As2SeS2, sheet by PET-OMat-S+D3(BJ) (machine-learned potential) (remark: doubtful: it relaxed to a cell whose proportions differ from the given one's by over 8%) → E_mix (reference: As2S3 and As2Se3 sheets of the same type) 4.941 meV atom⁻¹
Sm2O2Te (space group I4/mmm), (1 0 1) facet, thickness t = 7.5 Å by PBEsol → surface energy σ 0.82 J m-2
ordered In0.5Ga0.5P0.5As0.5 (space group R3m), (11-20) facet, thickness t = 8.3 Å by PBE → ionization potential (IP) 5.10 eV
ordered Ga0.75Al0.25P (space group Amm2) by SCAN → calculated energy band gap 1.88 eV
InGaSbBi (space group R3m) by LDA → density of states within about 0.2 eV of the Fermi energy 0.087 states/eV per atom
B2 SiCo by r²SCAN → total magnetic moment per atom 0.47 μ_B/atom
4H-zinc(II) sulfide (space group P63mc), (10-10) facet, thickness t = 6.7 Å by HSEsol → E_vac − E_CBM 3.45 eV; vs experimental value: ZnS (cubic, F-43m): electron affinity = 3.9 eV (298 K)
ordered IrSi0.25Ge0.75 (space group R3), neutral iridium antisite on the germanium site, calculated in a cell of 32 atoms by r²SCAN → average outward breathing displacement of the defect's nearest neighbours -0.025 Å, maximum atomic displacement in the host lattice 0.600 Å
SnSiGe2 (space group R3m), neutral Si vacancy, 28-atom cell, from the pure elements by PW91 (remark: doubtful: it includes the strain energy of another functional's geometry) → E_form 0.22 eV
CoAgSn2 (space group Pmn21), (010) surface, 6.9 Å film by PBE → work function φ 4.40 eV
SnGeO4 (space group Cmmm), (010) surface, 16.4 Å film by PBEsol → calculated min. direct gap 0.920 eV
ordered In0.5Ga0.5Sb0.5As0.5 (space group R3m), (11-20) facet, thickness t = 8.6 Å by PBE (remark: doubtful: it includes the strain energy of another functional's geometry) → surface energy σ 0.46 J m-2
PbSi2N4 (space group I-42d), antimony substituting for lead, substitution level 1/4 by HSE06+D3(BJ) (remark: doubtful: the moment doesn't fit the electron count, so bands are partly filled on this k-mesh) → calculated width of the largest electronic gap close to E_F 1.056 eV, calculated energy gap between occupied and unoccupied states 0.000 eV, net spin magnetisation per cell 0.748 Bohr magnetons, highest spin magnetic moment among all atomic sites 0.157 Bohr magnetons
carbon (C) (space group Fmmm), substitutional boron, substitution level 1/64 by r²SCAN (remark: doubtful: it includes the strain energy of another functional's geometry) → substitution energy 0.90 eV
HfSiC2 (space group P3m1), (11-20) facet, thickness t = 10.1 Å by PW91 (remark: doubtful: it includes the strain energy of another functional's geometry) → surface energy σ 1.24 J m-2
nickel disilicide (NiSi2) (space group Fm-3m), neutral silicon-site vacancy, calculated in a cell of 24 atoms by optB88-vdW → density of states within about 0.4 eV of the Fermi energy 0.273 states/eV per atom
matlockite PbFCl, sulfur substituting for chlorine, substitution level 1/8 by r²SCAN → net spin magnetisation per cell 0.997 Bohr magnetons, highest spin magnetic moment among all atomic sites 0.521 Bohr magnetons
Cu3Al (space group Pmmn), (100) surface, 8.3 Å film by LDA → calculated energy band gap 0.00 eV
Na2NBr (space group P-6m2), oxygen substituting for nitrogen, substitution level 1/8 by LDA (remark: doubtful: it includes the strain energy of another functional's geometry) → substitution energy -1.78 eV
Mg2ZnCd3O6 (space group Cm) by SevenNet-l3i5 (machine-learned potential) → B_0 104 GPa
CdIn6As4Sb3 (space group P1), widely separated impurity pair by r2SCAN+SOC (remark: doubtful: it includes the strain energy of another functional's geometry) → pair interaction energy E_int (negative values indicate attraction) 0.157 eV
KSnAs (space group P63mc), (10-10) surface, 7.1 Å film by PBEsol → surface energy σ 0.55 J m-2
WRuO4 (space group Cmmm), (100) surface, 6.8 Å film by PBE → ⟨d_NN⟩ 1.899 Å, z_max − z_min of the slab's atomic positions 6.720 Å, closest atom–atom distance 1.783 Å
In4Se3S (space group P3m1), neutral S vacancy, 32-atom cell by HSE06@PBE → calculated width of the largest electronic gap close to E_F 0.828 eV, calculated energy gap between occupied and unoccupied states 0.828 eV
ordered BiNbTe0.5Se3.5 (space group Pm) by LDA (remark: doubtful: it includes the strain energy of another functional's geometry) → enthalpy of mixing ΔH_mix from the Pmn21 end members BiNbTe4 and BiNbSe4 0.218 meV atom⁻¹
rock-salt HfN (space group Fm-3m), (110) surface, 12.7 Å film by PBE (remark: doubtful: it includes the strain energy of another functional's geometry) → surface energy σ 2.65 J m-2
Ni2GaSb (space group Pmn21), (1 0 0) facet, thickness t = 7.3 Å by PET-OMat-S (machine-learned potential) → surface energy σ 1.01 J m-2
ZrSnSe4 (space group P-3m1), neutral tin antisite on the zirconium site, calculated in a cell of 24 atoms by HSEsol → calculated energy gap between occupied and unoccupied states 0.066 eV
wurtzite CdS (space group P63mc), (10-10) surface, 14.6 Å film by HSE06@PBE → E_vac − E_CBM 4.41 eV; vs experimental value: CdS (P63mc): electron affinity = 4.8 eV (single crystal, photoemission)
Ti, (11-20) film, about 7 Å thick, with Al for the outermost Ti by optB86b-vdW → work function φ 4.33 eV
NbW2CN2 (space group C2), (1 0 0) facet, thickness t = 9.1 Å by PBE (remark: doubtful: it includes the strain energy of another functional's geometry) → surface energy σ 2.96 J m-2
rutile iridium dioxide, silicon substituting for iridium, substitution level 1/8 by TPSS (remark: doubtful: it includes the strain energy of another functional's geometry) → substitution energy -5.02 eV